How well do first-principles methods describe K2Hg3Ge2S8 (C2)?

### Band gap
| source | value | notes |
|---|---|---|
| experiment | 2.7 eV | - |
| PW91 | 1.51 eV | calculated |
| rev-vdW-DF2 | 1.42 eV | calculated |
| HSE06@PBE | 2.37 eV | calculated |
| LDA | 1.33 eV | calculated |
| PBEsol | 1.44 eV | calculated |
| PBE | 1.54 eV | calculated |
| AM05 | 1.56 eV | calculated |
| LAK | 2.00 eV | calculated |
| DD-r²SCANH with spin-orbit coupling | 2.88 eV | calculated |
| PBE0@PBE | 3.10 eV | calculated |
| r²SCAN+rVV10 | 1.72 eV | calculated |
| r²SCAN+D3(BJ) | 1.74 eV | calculated |
| PBE+D3(BJ) | 1.58 eV | calculated |
| HSE06 | 2.33 eV | calculated |

### Volume
| source | value | notes |
|---|---|---|
| experiment | 25.76 Å³/atom | 293 K, diffraction |
| PBEsol | 25.76 Å³/atom | calculated |
| CHGNet 0.3.0 (machine-learned potential) | 27.99 Å³/atom | calculated |
| PBE | 28.02 Å³/atom | calculated |
| r²SCAN+D3(BJ) | 25.7 Å³/atom | calculated |
| PET-OMat-S (machine-learned potential) | 27.98 Å³/atom | calculated |
| r²SCAN+rVV10 | 25.59 Å³/atom | calculated |
| PBE+D3(BJ) | 25.81 Å³/atom | calculated |
| PET-MAD-S 1.6 (machine-learned potential) | 26.5 Å³/atom | calculated |